First-principles data

| Compound | Space group | Case | Theory | Remark | Result | experiment |
|---|---|---|---|---|---|---|
| ordered Ba₀.₅Sr₀.₅La₂MgO₅ | I422 | - | r²SCAN+D3(BJ)-ATM | - | low-frequency dielectric constant 45 | - |
| Sn₂CdPbSe₄ | P2/m | +1.5% axial strain along [100] at fixed cross-section | HSE06 | - | calculated energy gap 0.0 eV | - |
| AuMgBa | P4/nmm | - | r2SCAN | - | length of lattice vector a 4.484 Å; c lattice constant 9.116 Å; D_calc 6.496 g/cm³; average nearest-neighbor distance 3.014 Å | - |
| α-rhombohedral B | - | at 7.5 gigapascals | PET-OMAD-S (machine-learned potential) | without LO-TO splitting | highest Γ-point phonon frequency 1188 cm-1 | - |
| ordered BeGeP₀.₅As₁.₅ | C2 | - | HSE06 | - | electron effective mass 0.32 m_e | - |
| Ba₃GeS₂O₃ | R3m | - | PBEsol | - | bulk modulus B_0 47 GPa | - |
| Ag₂SrS₂ | P3̄m1 | - | PBEsol | - | lowest q = 0 optical phonon frequency ν_opt (minus sign if imaginary) 63.90 cm-1 | - |
| BaRa₃O₄ | Cmmm | - | PET-MAD-S 1.6+D3(BJ) (machine-learned potential) | - | VRH shear modulus G 26.63 GPa; E_VRH 70.74 GPa; Voigt-Reuss-Hill Poisson ratio ν_VRH 0.328; v_L (polycrystal) 3.587 km/s; isotropic aggregate V_S 1.813 km/s; Debye temperature from elastic constants 214.2 K | - |
| KBrF | I4/mmm | - | r²SCAN+D3(BJ)-ATM | - | cell volume per atom 23 A^3/atom | - |
| L21 AlCu₂Mn | - | - | MACE-MPA-0 (machine-learned potential) | without LO-TO splitting | highest Γ-point phonon frequency 269 cm-1 | - |
| ordered Cd₀.₅Zn₀.₅S₀.₅Se₀.₅ | R3m | - | Stillinger-Weber (force field) | - | cell volume per atom 24 A^3/atom | - |
| HfRh2Pt | P4/mmm | - | r2SCAN | - | D_calc 15.72 g/cm³; average nearest-neighbor distance 2.777 Å; length of lattice vector a 3.968 Å; c lattice constant 3.886 Å; average Pt-site bond length (12 nearest neighbors) 2.787 Å | - |
| PtNb | P2/m | in the unit cell of NbCu | r2SCAN | - | density of states within about 0.2 eV of the Fermi energy 0.485 states/eV per atom | - |
| Zr3Pd4Bi2As2 | I-42m | - | LDA | - | ΔE_f -0.6 eV per atom | - |
| AlCuSeTe | I2₁2₁2₁ | - | r2SCAN | - | cell volume per atom 24 A^3/atom | - |
| ordered Zr₀.₅Ti₀.₅Al₃ | P4/mmm | - | MACE-MPA-0 (machine-learned potential) | without LO-TO splitting | highest Γ-point phonon frequency 327 cm-1 | - |
| BiMgRb | P4/nmm | - | MACE-MPA-0 (machine-learned potential) | - | cell volume per atom 37 A^3/atom | - |
| ordered AlP₀.₇₅As₀.₂₅ | Amm2 | in the unit cell of Ga₄P₃As | PBE0 | - | calculated energy gap 2.7 eV | - |
| VNi | P4/mmm | - | PBEsol | without LO-TO splitting | highest Γ-point phonon frequency 283 cm-1 | - |
| BiPd₄Mn₄Sb₃ | P4̄3m | - | HSE06 | - | ΔE_f -0.6 eV per atom | - |
| GaIn₂As₂P | Cm | - | PET-OMAD-S (machine-learned potential) | - | lowest q = 0 optical phonon frequency ν_opt (minus sign if imaginary) 56.00 cm-1; mean κ_lat (T = 300 K) 15.91 W/(m·K); orientation-averaged phonon thermal conductivity at 300 K for isotopically pure material 15.97 W/(m·K) | - |
| ordered Hg₀.₅Zn₀.₅Se₀.₇₅Te₀.₂₅ | Cm | +1.2% biaxial strain parallel to (001) | PET-MAD-S 1.6 (machine-learned potential) | without LO-TO splitting | highest Γ-point phonon frequency 206 cm-1 | - |
| Ag2MnSnSe4 | I-42m | on the lattice of Ag2CdSnSe4 | SevenNet-l3i5 (machine-learned potential) | - | lowest q = 0 optical phonon frequency ν_opt (minus sign if imaginary) 40.13 cm-1 | - |
| rock-salt PbSe | Fm-3m | -1% biaxial strain in the (110) plane | vdW-DF-cx | - | calculated lowest direct band-gap energy E_dir 0.409 eV | unstrained PbSe (rocksalt, Fm-3m): smallest direct gap 0.29 eV (300 K) |
| double perovskite TaLa₂LiO₆ | - | - | r2SCAN | - | calculated lowest direct band-gap energy E_dir 4.547 eV | - |
| NiSi | Pmmn | - | HSE06 | - | cell volume per atom 11 A^3/atom | NiSi (Pnma): volume 12.15 Å³/atom (diffraction) |
| chalcopyrite CuAlSe2 | I-42d | - | PET-OMAD-S (machine-learned potential) | - | elastic tensor component C44 37.91 GPa; maximum zone-centre phonon frequency ω_max of the modelled cell 353.5 cm-1; Voigt-Reuss-Hill Poisson ratio ν_VRH 0.332; v_L (polycrystal) 4.671 km/s; isotropic aggregate V_S 2.344 km/s; Debye temperature from elastic constants 282.3 K | - |
| Al₃Rh₄W | P4/mmm | - | PET-OMat-S (machine-learned potential) | without LO-TO splitting | highest Γ-point phonon frequency 388 cm-1 | - |
| Cu2PbGe3As6 | P1 | - | MACE-MPA-0 (machine-learned potential) | - | ΔE_f 0.0 eV per atom | - |
| CoCuSn2 | P-3m1 | - | PBEsol | - | density of states within about 0.4 eV of the Fermi energy 0.645 states/eV per atom; maximum zone-centre phonon frequency ω_max of the modelled cell 250.7 cm-1 | - |
| γ-CuI | F-43m | at 2 GPa | GW (G₀W₀@PBE) | - | calculated lowest direct band-gap energy E_dir 2.280 eV | CuI (F-43m) at ambient pressure: band gap 3.0 eV |
| MgBe₃S₂Se₂ | R3m | - | HSE06 | - | calculated energy gap 2.9 eV | - |